Computed values

tetragonal magnesium hydride, (100) surface plane, 11.2 Å film
functional: r²SCAN+D3(BJ)-ATM
calculated E_gap: 3.91 eV

chalcopyrite-type zinc tin antimonide, silver at the zinc position, 25% Ag
functional: r²SCAN
lattice constant a: 6.303 Å
lattice constant c: 12.83 Å
average bond length at the dopant site (4 nearest neighbors): 2.691 Å
per-atom volume change ΔV/V0: 0.891 %

ordered Ga0.6Al0.4Sb [I-4m2, tetragonal], (100) surface plane, 4.4 Å film
functional: PBE+D3(BJ)
calculated direct band gap: 1.116 eV
experimental value: Ga0.6Al0.4Sb (alloy, F-43m): band gap 1.16 eV (300 K, cast ingot, p-type 8.6e17 to 2.8e18 cm-3, optical)

ordered Cs0.5Li1.5S [P-3m1, trigonal]
functional: GGA-PBE
me*: 0.44 mₑ

rocksalt hafnium nitride [Fm-3m, cubic], (001) surface plane, 6.8 Å film
functional: GGA-PBE
electron work function: 2.29 eV
experimental value: HfN (Fm-3m): work function 3.7 eV

CaBe2Ge2 (calcium beryllium germanide) [P4/nmm, tetragonal], (100) surface plane, 3.9 Å film
functional: MACE-MPA-0 (machine-learned potential)
γ_surf: 0.82 J m⁻²

ordered Mg0.5Zn0.5O [R-3m, rhombohedral]
functional: HSE
calculated widest gap in the density of states around EF: 4.459 eV
calculated E_gap (HOMO-LUMO): 4.459 eV
experimental value: Mg0.5Zn0.5O (alloy, P63mc): band gap 4.5 eV (film)

hexagonal GeSb2Te4 [R-3m], (10-11) surface, 3.7 Å film
functional: GGA-PBE
remark: doubtful
N(E) within ~0.2 eV of EF: 0.510 states/eV per atom

Ta4Nb2N3 [C2/m], Sb substituting for Ta, 8.33% Sb
functional: rev-vdW-DF2
N(E) within ~0.4 eV of EF: 0.409 states/eV per atom

In3AlSe4 [P3m1]
functional: rev-vdW-DF2
direction-averaged hole mass mh (harmonic mean): 0.186 mₑ

B27 titanium monosilicide
functional: GGA-PBEsol
atomic volume: 14.5 Å3/atom

TiNiSi2 [Pmmn]
functional: GGA-PBEsol
lattice constant a: 3.843 Å
b: 5.588 Å
lattice constant c: 4.844 Å
volumetric mass density: 5.194 g/cm3
average nearest-neighbour interatomic distance: 2.370 Å
minimum interatomic distance: 2.294 Å

SnGeSi10 [Pm, monoclinic]
functional: MACE-MPA-0 (machine-learned potential)
G_Hill: 41.76 GPa
aggregate Young's modulus Y (VRH): 106.7 GPa
highest Γ-point phonon frequency of the simulation cell: 424.8 1/cm
ΔE_mix vs. Pm GeSi5 and Pm SnSi5: 4.552 meV atom⁻¹

CaNiPI [R3m, rhombohedral], nanosheet, 1 layer
functional: GGA-PBE
remark: doubtful: it includes the strain energy of another functional's geometry
ΔEf: -0.77 eV atom⁻¹

BSbO4 [I-4, tetragonal], (100) surface plane, 4.8 Å film
functional: HSE06@PBE
VBM depth below vacuum: 7.50 eV

LiB3C3 [Amm2, orthorhombic], nitrogen at the carbon position (next to 2 B and 1 C), 1 in 12
functional: GGA-PBEsol
lattice constant a: 3.504 Å
b: 7.940 Å
lattice constant c: 4.727 Å
average bond length at the dopant site (3 nearest neighbors): 1.476 Å
per-atom volume change ΔV/V0: -0.736 %